Computed values

Formula; Space group; Case; Theory; Result; measured
2H-WSe₂; P6₃/mmc; -; rev-vdW-DF2; hole conductivity effective mass (directional harmonic mean) 0.894 m0; WSe2 (1H monolayer, P63/mmc): hole mass = 0.4 m_e (monolayer, doped, scanning SET compressibility)
orthorhombic InS; Pnnm; input structure in space group 58, Pnnm; DFT (LDA); B0 44 GPa; -
TaBiBa₂O₆; Pmm2; under uniaxial strain of +1% in the [001] direction; DFT-PBE; mean atomic volume 18.3 Å3/atom; -
InAgAu₂; Amm2; -; DFT-PBEsol; D(E) averaged from about 0.2 eV below to about 0.2 eV above EF 0.306 states/eV per atom; -